DFT results

Task: estimate the BEEF-vdW result for manganese bismuth telluride (R-3m).
Answer: effective isotropic shear modulus μ 12.1 GPa, Young's modulus (isotropic average) 29.7 GPa, isotropic Poisson's ratio 0.226, elastic constant C11 52.8 GPa, elastic constant C12 17.6 GPa and elastic constant C13 9.0 GPa

Task: estimate the r2SCAN result for manganese tetraboride (P21/c).
Answer: cohesive energy per atom 5.83 eV atom⁻¹

Q: What does LDA give for LB4 (I41cd)?
A: The enthalpy of formation is -2.72 eV atom⁻¹.
In experiments on it, the formation enthalpy is -3363.9 kJ/mol, or -2.6819 eV/atom.

Q: What does B3LYP give for indium(II) telluride (Fm-3m) (remark: the same as its TO mode, since it is a metal in this method)?
A: The LO phonon frequency at Γ is 56.2 cm^-1.

Task: estimate the HSE06 result for Bi3(TeO6)(BO3) (P63).
Answer: a 8.824 Å and c lattice constant 5.904 Å
As measured, Bi3(TeO6)(BO3) (P63) has a = 8.751, c = 5.898 Å (293 K, diffraction).

Q: What does PBEsol give for Heusler Ru2MnGa?
A: The cell volume per atom is 12.9 Å³ per atom.

Q: What does HSE06, corrected for spin-orbit coupling give for YNiSb (F-43m)?
A: The calculated bandgap energy is 0.39 eV.

Task: estimate the r2SCANh result for rock salt europous oxide.
Answer: Eu spin moment 6.73 μ_B
Experimentally, it has an ordered moment of 6.9 μB (rock salt, for Eu).

Task: estimate the LDA result for Cu2ZnSnS4 (I-4).
Answer: a 5.317 Å and c lattice constant 10.643 Å
In experiments on it, a = 5.419, c = 10.854 Å (powder, stoichiometric, cooled at 1 K/h).

Q: What does LAK give for orthorhombic YFO (Pnma)?
A: The Fe spin moment is 3.91 μ_B.

Task: estimate the an optimally tuned hybrid result for beryllium aluminium oxide (Pnma) (on the r2SCAN structure).
Answer: calculated bandgap energy 10.15 eV
As measured, it has a band gap of 9.0 eV (chrysoberyl, single crystal).

Task: estimate the G0W0@HSE06 result for LiNbO3-type lithium metatantalate (on the r2SCAN structure).
Answer: calculated lowest direct bandgap 6.30 eV
Experiment gives it a smallest direct gap of 4.9 eV (298 K).